Computed values

- 3C-SiC, structure from r2SCAN relaxation: r2SCAN with independent particles and HSE06's gap, at long wavelengths real part of the refractive index 2.47, birefringence Δn 0.000; vs measured: refractive index = 2.65 (cubic, at 589 nm); SiC (phase not stated): size of the birefringence = 0.043 (single crystal, at 589 nm)
- chalcopyrite CuAlSe$_2$: r2SCANh unit-cell edge length a 5.596 Å, c lattice constant 11.032 Å; vs measured: a = 5.606, c = 10.901 Å (chalcopyrite)
- zinc-blende HgTe: AM05 enthalpy of formation -0.19 eV per atom; vs measured: formation enthalpy = -33.9 kJ/mol, or -0.176 eV/atom (298 K)
- B2 ScAu: HSEsol unit-cell edge length a 3.361 Å; vs measured: a = 3.37 Å (CsCl type, 298 K)
- NaInO2 (space group R-3m): DFT-PBE enthalpy of formation -1.62 eV per atom
- portlandite (Ca(OH)$_2$): rev-vdW-DF2, Reuss's bound, as under hydrostatic pressure bulk modulus B 33 GPa; vs measured: bulk modulus = 31.6 GPa (single crystal, Brillouin scattering)
- CrB-type ZrPt: rev-vdW-DF2 unit-cell edge length a 3.429 Å, cell parameter along the b axis 10.364 Å, c lattice constant 4.289 Å
- Cr$_5$Ge$_3$ (space group I4/mcm): PBE+D3 Cr spin magnetic moment m$_s$ 0.71 μB
- CdSb (space group Pbca): optB88-vdW average volume per atom 30.0 Å^3/atom; vs measured: volume = 28.46 Å³/atom (diffraction)
- infinite-layer LaNiO$_2$: r2SCAN+rVV10 unit-cell edge length a 3.944 Å, c lattice constant 3.343 Å; vs measured: a = 3.958, c = 3.363 Å (infinite-layer tetragonal, 300 K, powder XRD)
- rutile OsO$_2$: HSEsol unit-cell edge length a 4.466 Å, c lattice constant 3.155 Å; vs measured: a = 4.51, c = 3.19 Å (tetragonal)
- Bi2MoO6 (space group P21/c): DFT (r2SCAN) enthalpy of formation -1.74 eV per atom
- D023 ZrAl$_3$: B3LYP average volume per atom 17.7 Å^3/atom; vs measured: volume = 17.26 Å³/atom (diffraction)
- B1 KH: DFT-PBEsol unit-cell edge length a 5.605 Å; vs measured: a = 5.71 Å (rock salt)
- RbCoF$_3$ (space group Pm$\bar{3}$m): r2SCAN0 unit-cell edge length a 4.099 Å; vs measured: a = 4.13 Å
- YSi2 (space group P6/mmm): BLYP enthalpy of formation -0.34 eV per atom